Calculated properties

According to HSEsol+SOC, orthorhombic trizirconium tetranitride has a computed energy band gap of 1.95 eV. Experimentally, Zr3N4 (Pnma) has a band gap of 1.8 eV (optical absorption).
According to RS-DDH, Sr3Al3Si2SbO14 (P321) (+1.5% biaxial strain in the (0001) plane, other dimensions held) has a computed energy band gap of 7.26 eV.
According to PBEsol+DMFT, C14H8Fe2N6O4S4 (P-1, #2) (pressure: 2 GPa) has a computed energy band gap of 0.60 eV.
At the optB88-vdW level, PtTiZrHfS8 (P2/m, #10) shows a computed energy band gap of 0.33 eV.
At the HLE17 level, C8O4Se2 (Pnnm, #58) shows a computed energy band gap of 1.70 eV.
According to HISS, Al4Nb2Nd (I4/mmm, #139) has a computed energy band gap of 0.00 eV.
At the LDA (VWN) level, In2PbO4 (Fd-3m, #227) shows a computed energy band gap of 2.07 eV.
According to DFT-PBEsol, AlLaF6 (Fm-3m, #225) (+1% uniaxial strain parallel to [110]) has a computed energy band gap of 6.75 eV.